Simulation summary

With PBEsol, we obtain for AlLaO$_{3}$ (Imma) (on the lattice of LaVO3) a Debye temperature from elastic constants of 556.4 K.
With rMS-RPBEl, we obtain for In$_{2}$Ti$_{5}$ (C2/m) (-2% uniaxial strain along [001]) an electronic DOS in a window of about ±0.2 eV centered on the Fermi energy of 0.968 states/eV per atom.
Calculations on PmPo (Fm$\bar{3}$m) with PBEsol yield a volume of 32.4 Å³ per atom. In the lab, PmPo (Fm-3m) shows a volume of 32.16 Å³/atom (diffraction).
With PBEsol, we obtain for Pd2Si (P-62m) (+1.5% uniaxial strain along [11-20]) a volume of 13.9 Å³ per atom. In the lab, unstrained Pd2Si (P-62m) shows a volume of 13.94 Å³/atom (diffraction).